Simulation summary

When C5H3ClN2O2 (P1) at ambient pressure is measured, the volume is 11.50 Å³/atom (100 K, diffraction). Within r2SCAN+D3(BJ), C5H3ClN2O2 [P1] (at 2 GPa) is found to have an atomic volume of 10.1 A^3/atom. Ba2AlTaO6 [Fm-3m] was studied in rSCAN (remark: doubtful), where its reciprocal of the direction-averaged inverse hole effective mass equals 1.216 mₑ. V4RhAu3 [I4/mmm] was studied in HSE06 (remark: doubtful: a missing or small moment may come from starting with too little spin, or none; without LO-TO splitting), where its highest phonon wavenumber at q = 0 (without LO–TO splitting) equals 260 cm-1. Zr3NbPd4Ga4 [Cm] was studied in r²SCAN, where its atomic volume equals 16.6 A^3/atom. Within LDA, In2GaAlP4 [Cm] (-1.2% biaxial strain in the (100) plane) is found to have a calculated minimum direct band gap of 1.165 eV. Experiment gives Ge0.875Sn0.125 (alloy, diamond cubic, biaxially strained, Fd-3m) a highest zone-centre phonon of 295 cm⁻¹ (film, 125 K, Raman spectroscopy). SnGe7 [Pmm2] was studied in r²SCAN (remark: without LO-TO splitting), where its highest phonon wavenumber at q = 0 (without LO–TO splitting) equals 285 cm-1. Within HSE06, RuCoNiAl3 [P4mm] (+2% (110) biaxial strain) is found to have a lowest ω_opt(Γ) (< 0 if imaginary) of 124.1 cm-1. Na2CrOCl5 [Cm] was studied in PBEsol+DMFT, where its largest long-lived d-shell local moment in the paramagnetic state equals 1.125 μB and its max. d-shell μ_inst equals 1.913 μB. W3Te [Pm-3n] was studied in PBEsol, where its Voigt-Reuss-Hill Poisson ratio ν_VRH equals 0.361, its longitudinal wave velocity of the polycrystalline aggregate equals 4.539 km/s, its polycrystalline transverse sound velocity equals 2.115 km/s and its Debye temperature from elastic constants equals 277.2 K. Within r²SCAN, Sc3As2S [Immm] is found to have a lowest ω_opt(Γ) (< 0 if imaginary) of 122.3 cm-1. Within HSE06, Li2GaF5 [P4/mmm] is found to have a calculated minimum direct band gap of 7.330 eV. VSe4 [P4/mcc] was studied in SG4, where its E_form equals -0.47 eV/atom. Within HSE06, TiTaNb4N6 [P-6m2] is found to have an atomic volume of 10.3 A^3/atom. Re3Si4 [I4/mmm] (on the lattice of Mn3Si4) was studied in PET-OMat-S (machine-learned potential) (remark: without LO-TO splitting), where its highest phonon wavenumber at q = 0 (without LO–TO splitting) equals 545 cm-1. Zr2Ru3In [P4/mmm] was studied in PBEsol, where its bulk modulus K equals 194 GPa. CeCoGe3 [I4mm] (+0.5% uniaxial deformation along [100]) was studied in PET-OMat-S (machine-learned potential) (remark: without LO-TO splitting), where its highest phonon wavenumber at q = 0 (without LO–TO splitting) equals 294 cm-1. Within WC, sodium arsenide [Pm-3m] (remark: doubtful: the gap is so narrow that the bands may be inverted) is found to have an effective mass of electrons of 0.15 mₑ. Within PBEsol, Na3Au2I [P4/mmm] is found to have an E_form of -0.45 eV/atom. KAgZn3S2O2 [Cm] was studied in HSE06, where its atomic volume equals 17.2 A^3/atom. Within LDA, Ga2AlB2As5 [R3m] (remark: doubtful: the gap is so narrow that the bands may be inverted) is found to have an effective mass of electrons of 0.22 mₑ. Within PBEsol, tin carbide [P4_2/mnm] (-0.5% uniaxial deformation along [001]) is found to have a lowest ω_opt(Γ) (< 0 if imaginary) of 46.01 cm-1. Within r²SCAN, In2GaAl3As6 [P3m1] is found to have a lowest ω_opt(Γ) (< 0 if imaginary) of 34.72 cm-1, a lattice thermal conductivity at 300 K, averaged over x, y and z of 20.51 W/m-K, a lattice thermal conductivity perpendicular to the c axis at 300 K of 25.71 W/m-K and a κ_l,avg (300 K, no isotope scattering) of 20.58 W/m-K. Zr3C [R-3c] was studied in AM05, where its E_form equals -0.42 eV/atom. When unstrained CoGa (Pm-3m) is measured, the volume is 11.92 Å³/atom (diffraction). Within r²SCAN, B2 CoGa (+1% uniaxial deformation along [001]) is found to have an atomic volume of 11.5 A^3/atom.